formula & symmetry & functional & remark & volume per atom [Å³/atom] & measured \\
\hline
Sb$_4$TeSe$_3$Br$_4$ & P3m1 & optB86b-vdW & - & 30.6 & - \\
GaAl$_2$C & P6$_3$/mmc & MACE-MPA-0 (machine-learned potential) & - & 13.7 & - \\
ordered Na$_{0.5}$Li$_{0.5}$BC & Pmm2 & LAK & - & 8.7 & - \\
In2Se5 & Cc & rev-vdW-DF2 & - & 27.6 & - \\
Ca$_4$SbTe$_2$Br & Cccm & PBEsol & - & 30.6 & - \\
Pb$_6$STe$_4$Se & Cm & r2SCAN & doubtful: the cells may differ in a second way, such as a distortion that only some of them made, so their differences needn't come from the stated change & 32.5 & - \\
Sc3AlAs4S16 & I-4 & LDA & - & 22.3 & - \\
ordered In$_{0.5}$Ga$_{0.5}$Se & P$\bar{1}$ & r2SCAN & - & 27.8 & - \\
CuNi$_3$O$_4$ & Fmmm & MACE-MPA-0 (machine-learned potential) & - & 11.0 & - \\
CdTe & Pnma & Stillinger-Weber (force field) & - & 41.0 & CdTe (F-43m): volume 34.01 Å³/atom (diffraction) \\
Li$_3$Hg$_2$In$_3$Se$_6$S$_2$ & P1 & PBEsol & - & 25.6 & - \\
Cs2HfBr5I & I4mm & PET-OMat-S+D3(BJ) (machine-learned potential) & - & 37.3 & - \\